We ran DFT (PBEsol) on orthorhombic Sr2ZrPbO6 in Pmna and found that its average electron effective mass is 0.41 mₑ.
We ran hybrid DFT (HSE06) on Cs2AlInC4O12 in P-1 (on the lattice of Cs2AlGaC4O12) and found that its average electron effective mass is 1.00 mₑ.
We ran GLLB-SC on β-FeSi2 ((010) plane strained biaxially by -3%, remaining dimensions unchanged) and found that its average electron effective mass is 3.30 mₑ.
We ran rev-vdW-DF2 on orthorhombic SiI3At in Pmn2_1 and found that its average electron effective mass is 1.33 mₑ.
When orthorhombic Mg2AgAlS4 in Aem2 is calculated with SOGGA11, the average electron effective mass is 0.25 mₑ.
When Cs2SiAsP in Ima2 is calculated with hybrid DFT (HSE06), the average electron effective mass is 0.52 mₑ.
When tetragonal Cu2ZnO4 in I4_1/a ((001)-plane biaxial strain: +1.2%) is calculated with DFT (PBEsol) (remark: doubtful), the average electron effective mass is 3.18 mₑ.
When cubic CsBaHgBi in F-43m (in the RbBaHgBi lattice) is calculated with TM, the average electron effective mass is 0.16 mₑ.
When cuprite Cu2O (shear strain of +6.75% between the [110] and [001] directions) is calculated with DFT (PBEsol), the average electron effective mass is 1.11 mₑ. When unstrained Cu2O (cuprite, Pn-3m) is measured, the electron mass is 1 m_e (single crystal, 1.2 K, magneto-absorption up to 32 T with exciton level fit).
We ran hybrid DFT (HSE06) on tetragonal NaTaF6 in P4_2/mcm (remark: doubtful) and found that its average electron effective mass is 6.40 mₑ.
When orthorhombic CI3F in Pnma is calculated with PBEsol+D3(BJ) (remark: doubtful), the average electron effective mass is 1.31 mₑ.
We ran MS-PBEl on monoclinic ordered InSe0.5S0.5 in P2_1/m and found that its average electron effective mass is 0.15 mₑ.